DFT results

iron silicide (FeSi₂) (No. 123), (001) surface, 5.1 Å thick layer; r²SCAN; work function 5.29 eV; vs experimental value: FeSi2 (Cmce): work function 4.7 eV (film, ultraviolet photoelectron spectroscopy)
Sc2Rh4Pt2B (I4/mmm), Al substituting for B, 1 in 4; r²SCAN; substitution energy 2.11 eV
Ta-Pt compound Ta₅Pt (No. 65), (010) surface, 20.2 Å thick layer; MACE-MPA-0 (machine-learned potential); surface energy 2.75 J m-2
Ag2Ga2SSe3 (C2); BEEF-vdW; harmonic mean of the directional hole effective masses 0.253 mₑ; median optical transition energy 4.524 eV
lanthanum rhodium palladium germanide (La₂RhPdGe₄) (No. 38), (110) surface, 7.7 Å thick layer; r²SCAN; surface energy 1.18 J m-2
Ti₃Ir₂CuGaAl₂ (No. 38), neutral gallium-on-iridium antisite, cell size N_atoms = 27; LDA; electronic density of states near the Fermi level (within about 0.4 eV) 0.579 states/eV per atom
strontium thallium oxide (SrTl₂O₂) (No. 166), atomically thin sheet, 1L; HSE06+D3; calculated electronic band gap 3.09 eV
La₄SbSe₂S (No. 74), neutral antimony vacancy defect, 32 atoms per supercell, pure elements as reference; WC (remark: doubtful: it includes the strain energy of another functional's geometry); formation energy 3.48 eV
V-W compound V₂W (No. 194); HSE06 (remark: doubtful: it includes the strain energy of another functional's geometry); E_form -0.06 eV atom⁻¹
Fe-Pd-Al compound FePdAl₂ (No. 123); SevenNet-l3i5 (machine-learned potential); E_form -0.67 eV atom⁻¹
Sn₂GeSi₃N₈ (No. 9); r²SCAN; atomic volume 12.7 A^3/atom
cesium chromium selenide (CsCrSe₂) (No. 166); MACE-MPA-0 (machine-learned potential); G_Hill 21.65 GPa; modulus of elasticity (Hill average) 54.00 GPa; elastic stiffness constant C11 71.16 GPa; elastic stiffness constant C12 20.35 GPa; elastic stiffness constant C13 17.72 GPa; elastic stiffness constant C33 66.79 GPa
TiTaCo2 (P4/mmm), (110) surface, 4.0 Å film; EAM (force field); surface energy 1.98 J m-2
CaRuCoSi2 (I-4m2), (100) surface, 10.0 Å film; r²SCAN; electronic density of states near the Fermi level (within about 0.2 eV) 0.572 states/eV per atom
YAgOSe (No. 166), (11-20) surface, 9.9 Å thick layer; HSE06; calculated lowest direct bandgap 1.910 eV
rhodium gallium selenide (RhGaSe₃) (No. 11), atomically thin sheet, 1L; HSE06+D3; calculated electronic band gap 1.67 eV